DFT results

r2SCAN predicts that Pb7Sn3 [C2/m] (on the lattice of In7Sn3) (remark: without LO-TO splitting) has an ω_max(Γ) of 103 cm-1.

r2SCAN predicts that In2AlGaS4 [P1] (remark: without LO-TO splitting) has an ω_max(Γ) of 470 cm-1.

Experiment gives unstrained GeO2 (rutile, P42/mnm) a highest zone-centre phonon of 870 cm⁻¹ (B2g Raman). r2SCAN predicts that α-cristobalite GeO2 [P41212] (+3% biaxial strain in the (110) plane, other dimensions held) (remark: without LO-TO splitting) has an ω_max(Γ) of 957 cm-1.

r2SCAN gives GaAlIn₂S₆ [P1, No. 1] (at the lattice parameters of In₂AlGaSe₆) (remark: without LO-TO splitting) an ω_max(Γ) of 473 cm-1.

PET-OMAD-S (machine-learned potential) gives GaAgSiSe₄ [I4̄, No. 82] (remark: without LO-TO splitting) an ω_max(Γ) of 412 cm-1.

rVV10 predicts that Zr₂HfS₂Se₄ [P3m1, No. 156] (remark: without LO-TO splitting) has an ω_max(Γ) of 303 cm-1.

PET-OMAD-S (machine-learned potential) gives B2 RhSc (remark: without LO-TO splitting) an ω_max(Γ) of 197 cm-1.

r2SCAN predicts that GaCdPt₂ [P4/mmm, No. 123] (remark: without LO-TO splitting) has an ω_max(Γ) of 213 cm-1.

SevenNet-l3i5 (machine-learned potential) predicts that Heusler SnPd₂Hf (remark: without LO-TO splitting) has an ω_max(Γ) of 148 cm-1.

PET-OMat-S (machine-learned potential) predicts that HgGa4Sb4Te [R3m] (-1% uniaxial strain along [11-20]) (remark: without LO-TO splitting) has an ω_max(Γ) of 210 cm-1.

PBEsol gives InCuOS [R-3m] (remark: without LO-TO splitting) an ω_max(Γ) of 447 cm-1.

HSE06 predicts that Ca2Sn [Fm-3m] (on the lattice of Ca2Ge) (remark: without LO-TO splitting) has an ω_max(Γ) of 210 cm-1.

PBEsol predicts that Al4PAsSb2 [Pmm2] (remark: without LO-TO splitting) has an ω_max(Γ) of 391 cm-1.

r2SCAN gives InAl3P2As2 [R3m] (+2% biaxial strain in the (0001) plane, other dimensions held) (remark: without LO-TO splitting) an ω_max(Γ) of 440 cm-1.

r2SCAN predicts that BaSrAl2Ga2O8 [P-3] (-0.5% biaxial strain in the (0001) plane) (remark: without LO-TO splitting) has an ω_max(Γ) of 906 cm-1.

GFN1-xTB (tight binding) gives SnGe₅ [Imm2, No. 44] (remark: without LO-TO splitting) an ω_max(Γ) of 243 cm-1.

HSE06 predicts that NiB₄ [R3̄m, No. 166] (-2% biaxial strain parallel to (0001)) (remark: without LO-TO splitting) has an ω_max(Γ) of 1006 cm-1.

r2SCAN gives PtNiMoTa [Pmmm, No. 47] (remark: without LO-TO splitting) an ω_max(Γ) of 231 cm-1.

PET-OMat-S (machine-learned potential) predicts that InCuTiMg [P4mm, No. 99] (remark: without LO-TO splitting) has an ω_max(Γ) of 237 cm-1.

HSE06 gives Ga₂ScZr₆N₃ [C2/m, No. 12] (remark: without LO-TO splitting) an ω_max(Γ) of 535 cm-1.

As measured, CdS (F-43m) has a highest zone-centre phonon of 246 cm⁻¹ (film, 4.1 nm, 100 K, in situ resonant Raman). r2SCAN predicts that zinc-blende CdS [F-43m] (-2% uniaxial strain along [001]) (remark: without LO-TO splitting) has an ω_max(Γ) of 231 cm-1.

PBEsol predicts that ordered Ge₀.₄Si₀.₆ [R3m, No. 160] (remark: without LO-TO splitting) has an ω_max(Γ) of 483 cm-1.

PET-OMAD-S (machine-learned potential) predicts that CuRuHf₂ [Fm3̄m, No. 225] (uniaxial [110] strain of -1.6%) (remark: without LO-TO splitting) has an ω_max(Γ) of 162 cm-1.

PBEsol gives AlFeCr₂ [Pmmm, No. 47] (remark: doubtful; without LO-TO splitting) an ω_max(Γ) of 437 cm-1.

PBEsol predicts that La₂Cd [Cmcm, No. 63] (remark: without LO-TO splitting) has an ω_max(Γ) of 113 cm-1.

SevenNet-0 (machine-learned potential) gives PbCs₂Cl₂Br₂ [I4/mmm, No. 139] (remark: without LO-TO splitting) an ω_max(Γ) of 117 cm-1.

r2SCAN predicts that Pb₃BeSTe₃ [R3m, No. 160] (remark: without LO-TO splitting) has an ω_max(Γ) of 563 cm-1.

LDA gives CGe₃Si₆ [Imm2, No. 44] (remark: without LO-TO splitting) an ω_max(Γ) of 543 cm-1.

PBEsol predicts that rock-salt TiC (uniaxial [001] strain of -1.5%) (remark: without LO-TO splitting) has an ω_max(Γ) of 581 cm-1.

PBEsol predicts that Fr2CdTe2 [Ibam] (remark: without LO-TO splitting) has an ω_max(Γ) of 153 cm-1.

SG4 gives La₃MgO [Pm3̄m, No. 221] (remark: without LO-TO splitting) an ω_max(Γ) of 342 cm-1.

PBEsol predicts that PtPd₂Nb [P4/mmm, No. 123] (remark: without LO-TO splitting) has an ω_max(Γ) of 203 cm-1.